Computed values

VO5P in P4/n, No. 85; r2SCAN and r2SCAN+rVV10; optical permittivity ε_opt 4.43; ionic contribution to the dielectric constant 7.76; optical index n 2.11; birefringence Δn 0.266; normal-incidence reflectivity from ε∞ 0.127; electronic polarizability αe 9.75 Å³ per formula unit
Zn2SrBaO2Te2 in P3m1, No. 156; r2SCAN; optical permittivity ε_opt 5.48; ionic contribution to the dielectric constant 5.73; optical index n 2.34; birefringence Δn 0.310; normal-incidence reflectivity from ε∞ 0.161; electronic polarizability αe 28.2 Å³ per formula unit
magnesium cadmium zinc oxide MgCd2ZnO4 in Imma, No. 74; r2SCAN; optical permittivity ε_opt 4.79; ionic contribution to the dielectric constant 13.2; optical index n 2.19; birefringence Δn 0.001; normal-incidence reflectivity from ε∞ 0.139; electronic polarizability αe 12.0 Å³ per formula unit
ZnGeP2 in P-4m2, No. 115; HSE06; optical permittivity ε_opt 9.88; optical index n 3.14; birefringence Δn 0.025; normal-incidence reflectivity from ε∞ 0.267; electronic polarizability αe 14.2 Å³ per formula unit [expt.: ZnGeP2 (chalcopyrite, I-42d): electronic permittivity 10.07, refractive index 3.09, size of the birefringence 0.04 (approximate)]
TaO5As in P4/n, No. 85; r2SCAN; optical permittivity ε_opt 4.02; ionic contribution to the dielectric constant 10.5; optical index n 2.00; birefringence Δn 0.030; normal-incidence reflectivity from ε∞ 0.112; electronic polarizability αe 10.4 Å³ per formula unit
Mn2BO3F in Pnma, No. 62; HSE06; optical permittivity ε_opt 3.03; optical index n 1.74; birefringence Δn 0.057; normal-incidence reflectivity from ε∞ 0.073; electronic polarizability αe 7.43 Å³ per formula unit
indium vanadium oxide InV2O6 in P-1, No. 2; r2SCAN+U and HSE06; optical permittivity ε_opt 5.36; ionic contribution to the dielectric constant 17.1; optical index n 2.31; birefringence Δn 0.299; normal-incidence reflectivity from ε∞ 0.157; electronic polarizability αe 14.6 Å³ per formula unit
HfLaSbO6 in P312, No. 149; HSE06; optical permittivity ε_opt 3.61; optical index n 1.90; birefringence Δn 0.114; normal-incidence reflectivity from ε∞ 0.096; electronic polarizability αe 14.4 Å³ per formula unit
barium zinc indium oxide Ba3Zn5In2O11 in F-43m, No. 216; HSE06; optical permittivity ε_opt 3.87; optical index n 1.97; birefringence Δn 0.000; normal-incidence reflectivity from ε∞ 0.106; electronic polarizability αe 34.8 Å³ per formula unit
thallium platinum chloride Tl2PtCl6 in Fm-3m, No. 225; r2SCAN and r2SCAN+rVV10; optical permittivity ε_opt 4.28; ionic contribution to the dielectric constant 8.46; optical index n 2.07; birefringence Δn 0.000; normal-incidence reflectivity from ε∞ 0.121; electronic polarizability αe 28.4 Å³ per formula unit
ScPS4 in P-1, No. 2; r2SCAN and r2SCAN+rVV10; optical permittivity ε_opt 5.49; ionic contribution to the dielectric constant 3.16; optical index n 2.34; birefringence Δn 0.455; normal-incidence reflectivity from ε∞ 0.162; electronic polarizability αe 18.9 Å³ per formula unit
Zn2Ba2O2TeSe in P3m1, No. 156; HSE06; optical permittivity ε_opt 4.98; optical index n 2.23; birefringence Δn 0.255; normal-incidence reflectivity from ε∞ 0.145; electronic polarizability αe 26.6 Å³ per formula unit
jadeite (AlNaSi2O6) in C2/c, No. 15; r2SCAN; optical permittivity ε_opt 2.73; ionic contribution to the dielectric constant 4.34; optical index n 1.65; birefringence Δn 0.015; normal-incidence reflectivity from ε∞ 0.060; electronic polarizability αe 8.78 Å³ per formula unit [expt.: refractive index 1.66 (jadeite, at 589 nm, mean index), size of the birefringence 0.0135 (jadeite, single crystal, average value for the natural mineral)]
low-temperature argyrodite Li6AsS5I; r2SCAN; optical permittivity ε_opt 3.98; ionic contribution to the dielectric constant 3.74; optical index n 2.00; birefringence Δn 0.021; normal-incidence reflectivity from ε∞ 0.111; electronic polarizability αe 32.0 Å³ per formula unit
Al2K2Sb2O7 in P-3m1, No. 164; HSE06; optical permittivity ε_opt 2.92; optical index n 1.71; birefringence Δn 0.102; normal-incidence reflectivity from ε∞ 0.068; electronic polarizability αe 20.7 Å³ per formula unit
potassium platinum sulfide KPt2S3 in R-3m, No. 166; r2SCAN; optical permittivity ε_opt 7.54; ionic contribution to the dielectric constant 3.06; optical index n 2.75; birefringence Δn 1.152; normal-incidence reflectivity from ε∞ 0.217; electronic polarizability αe 22.8 Å³ per formula unit
CuTi2O10P2 in P21/c, No. 14; r2SCAN and HSE06; optical permittivity ε_opt 3.59; ionic contribution to the dielectric constant 7.42; optical index n 1.90; birefringence Δn 0.148; normal-incidence reflectivity from ε∞ 0.096; electronic polarizability αe 19.5 Å³ per formula unit
CuEuSF in P4/nmm, No. 129; r2SCAN and HSE06; optical permittivity ε_opt 5.21; ionic contribution to the dielectric constant 7.99; optical index n 2.28; birefringence Δn 0.278; normal-incidence reflectivity from ε∞ 0.153; electronic polarizability αe 9.11 Å³ per formula unit
tungsten molybdenum sulfide W2MoS6 in P-6m2, No. 187; r2SCAN and r2SCAN+rVV10; optical permittivity ε_opt 10.5; ionic contribution to the dielectric constant 0.04; optical index n 3.24; birefringence Δn 1.437; normal-incidence reflectivity from ε∞ 0.279; electronic polarizability αe 30.5 Å³ per formula unit
HfInCuSeS2 in Cmcm, No. 63; HSE06; optical permittivity ε_opt 9.24; optical index n 3.04; birefringence Δn 0.195; normal-incidence reflectivity from ε∞ 0.255; electronic polarizability αe 23.3 Å³ per formula unit
GdInO3 in Pnma; r2SCAN and HSE06; optical permittivity ε_opt 4.15; ionic contribution to the dielectric constant 22.4; optical index n 2.04; birefringence Δn 0.044; normal-incidence reflectivity from ε∞ 0.117; electronic polarizability αe 8.07 Å³ per formula unit
Cu4ZnFeGe2S8 in Amm2; HSE06; optical permittivity ε_opt 6.94; optical index n 2.63; birefringence Δn 0.077; normal-incidence reflectivity from ε∞ 0.202; electronic polarizability αe 46.8 Å³ per formula unit
CoCl2·H2O in Pna21, No. 33; r2SCAN+U+rVV10 and HSE06; optical permittivity ε_opt 3.01; ionic contribution to the dielectric constant 5.69; optical index n 1.74; birefringence Δn 0.076; normal-incidence reflectivity from ε∞ 0.072; electronic polarizability αe 8.20 Å³ per formula unit
sodium erbium selenide NaErSe2 in R-3m, No. 166; r2SCAN; optical permittivity ε_opt 5.38; ionic contribution to the dielectric constant 7.63; optical index n 2.32; birefringence Δn 0.297; normal-incidence reflectivity from ε∞ 0.158; electronic polarizability αe 14.2 Å³ per formula unit
La2NiO3F2 in Cccm; HSE06; optical permittivity ε_opt 3.78; optical index n 1.94; birefringence Δn 0.045; normal-incidence reflectivity from ε∞ 0.103; electronic polarizability αe 12.2 Å³ per formula unit
SrYCuSeS2 in Cmcm; HSE06; optical permittivity ε_opt 5.67; optical index n 2.38; birefringence Δn 0.169; normal-incidence reflectivity from ε∞ 0.167; electronic polarizability αe 20.2 Å³ per formula unit
Mg3Si4O10(OH)2 in P-1; r2SCAN and r2SCAN+rVV10; optical permittivity ε_opt 2.50; ionic contribution to the dielectric constant 2.79; optical index n 1.58; birefringence Δn 0.043; normal-incidence reflectivity from ε∞ 0.050; electronic polarizability αe 17.6 Å³ per formula unit [expt.: refractive index 1.59 (talc, at 589 nm, anisotropic crystal), size of the birefringence 0.05 (talc, approximate value)]
calcium vanadium oxide CaV2O6 in C2/m, No. 12; r2SCAN; optical permittivity ε_opt 3.74; ionic contribution to the dielectric constant 7.52; optical index n 1.94; birefringence Δn 0.249; normal-incidence reflectivity from ε∞ 0.102; electronic polarizability αe 14.5 Å³ per formula unit
Bi2SeS2 in R-3m, No. 166; HSE06; optical permittivity ε_opt 12.4; optical index n 3.52; birefringence Δn 0.943; normal-incidence reflectivity from ε∞ 0.311; electronic polarizability αe 25.7 Å³ per formula unit
perovskite ScPrO3; HSE06; optical permittivity ε_opt 4.27; optical index n 2.07; birefringence Δn 0.046; normal-incidence reflectivity from ε∞ 0.121; electronic polarizability αe 8.18 Å³ per formula unit [expt.: ScPrO3 (Pnma): refractive index 2.2 (film, ellipsometry at 400 nm)]
C2H9FeNO7P2 in P-1, No. 2; r2SCAN+U+rVV10 and HSE06; optical permittivity ε_opt 2.61; ionic contribution to the dielectric constant 2.55; optical index n 1.62; birefringence Δn 0.032; normal-incidence reflectivity from ε∞ 0.056; electronic polarizability αe 16.4 Å³ per formula unit
C2H6BaN8O4 in C2/c, No. 15; HSE06; optical permittivity ε_opt 2.69; optical index n 1.64; birefringence Δn 0.212; normal-incidence reflectivity from ε∞ 0.059; electronic polarizability αe 17.9 Å³ per formula unit